PBE predicts that alpha-quartz SiO2 has a polycrystalline transverse sound velocity of 4.128 km/s and a Debye temperature from elastic constants of 562.2 K. In the lab, SiO2 (P3221) shows a transverse speed of sound of 4.09 km/s (295 K, Voigt-Reuss-Hill average of measured elastic constants) and a Debye temperature of 586 K (quartz, single crystal).
PBEsol predicts that InGaO3 (space group Cm, monoclinic) has an atomic volume of 12.0 Å³/atom. Experiment gives InGaO3 (P63/mmc) a volume of 11.42 Å³/atom (diffraction).
PBE predicts that Cd2ZnTe3 (space group Cm, monoclinic) (under uniaxial strain of -1% in the [001] direction) has a length of lattice vector a of 23.75 angstrom, a b-axis length of 4.596 angstrom, a unit cell dimension c of 7.857 angstrom, a crystal density of 5.510 g/cc, an average nearest-neighbor distance of 2.751 angstrom and a d_min(Zn–first shell) of 2.679 angstrom.
PBE+D3(BJ) gives ordered W0.5Mo0.5O2 (space group Cm, monoclinic) (1 GPa) a calculated E_g of 0.80 eV.
PBE gives LaYAl2O6 (space group R32, rhombohedral) (-2% equibiaxial strain in (0001)) a harmonic mean of the directional hole effective masses of 1.652 m_e, a strain-induced change in total energy of 12.83 meV per atom and an average in-plane normal stress (+ tensile, − compressive) of -9.507 GPa.
PBE predicts that Ta2CN (space group P-6m2, hexagonal) has a length of lattice vector a of 3.004 angstrom, a unit cell dimension c of 5.763 angstrom, a crystal density of 14.31 g/cc, an average nearest-neighbor distance of 2.249 angstrom, a d_min(C–first shell) of 2.242 angstrom and a longest center-to-vertex distance in the C coordination polyhedron of 2.242 angstrom.
r²SCAN predicts that Ba2SnTiO6 (space group Amm2, orthorhombic) (under uniaxial strain of +1% in the [001] direction) has an average electron effective mass of 0.47 m_e.
PBE predicts that NiPd5Ge2Si (space group Pm, monoclinic) has an E_form of -0.50 eV atom⁻¹.
r²SCAN predicts that LaTaO4 (space group P2/c) (+0.5% uniaxial strain along [001]) has a calculated E_g^dir of 4.689 eV.
PBE+U gives Fe3GeO5 (space group Pmn21, orthorhombic) a length of lattice vector a of 6.860 angstrom, a b-axis length of 4.728 angstrom and a unit cell dimension c of 6.796 angstrom.
PBE predicts that Ruddlesden-Popper Sr2ZrO4 has an atomic volume of 15.8 Å³/atom.
r2SCAN0 predicts that ordered Sc0.5In0.5N (space group P4/mmm, tetragonal) (under uniaxial strain of -1% in the [110] direction) has a calculated E_g of 2.62 eV.
PBEsol predicts that ordered Ge0.5Si0.5C (space group P3m1, trigonal) (-1% equibiaxial strain in (0001)) (remark: without LO-TO splitting) has a highest optical phonon frequency at Γ of 863 1/cm.
r²SCAN predicts that t-Te (under uniaxial strain of -2.25% in the [11-20] direction) has an atomic volume of 35.7 Å³/atom. Experimentally, unstrained Te (P3121) has a volume of 33.99 Å³/atom (diffraction).
PBE gives Mg2CdHg3O6 (space group R3, rhombohedral) a calculated E_g of 0.00 eV.
r²SCAN gives NaBaNbBiO6 (space group F-43m) an E_form of -2.33 eV atom⁻¹.
MACE-MPA-0 (machine-learned potential) predicts that IrCo (space group R-3m) has an atomic volume of 13.0 Å³/atom.
PBE gives InGaAlN3 (space group P3m1, trigonal) (under biaxial strain of +1.5% in the (0001) plane, other dimensions fixed) a strain-induced change in total energy of 6.056 meV per atom and an average in-plane normal stress (+ tensile, − compressive) of 5.346 GPa.
PET-OMat-S (machine-learned potential) predicts that PtNi2 (space group P2/m, monoclinic) (+1% equibiaxial strain in (001)) has a strain-induced change in total energy of 3.061 meV per atom and an average in-plane normal stress (+ tensile, − compressive) of 3.798 GPa.
MACE-MPA-0 (machine-learned potential) gives ScSbO4 (space group I41/amd) an incompressibility of 150 GPa.
GFN1-xTB (tight binding) gives Co4NiSi10 (space group I4/m, tetragonal) (-2.25% equibiaxial strain in (001)) an atomic volume of 13.7 Å³/atom.
PBEsol predicts that AuInSn2 (space group P4mm, tetragonal) (under biaxial strain of +1.5% in the (001) plane, other dimensions fixed) has an average in-plane normal stress (+ tensile, − compressive) of 1.988 GPa.
MACE-MPA-0 (machine-learned potential) gives MgB2 (space group P6/mmm, hexagonal) (lattice fixed to that of HoB2) a G_H of 61.36 GPa, an E_Hill of 143.8 GPa, a stiffness matrix element C11 of 283.3 GPa, a stiffness matrix element C12 of 58.21 GPa, a stiffness matrix element C13 of -0.25 GPa and a stiffness matrix element C33 of 93.19 GPa.
PBE gives BiHF2 (space group P4/mmm) an E_form of -1.37 eV atom⁻¹.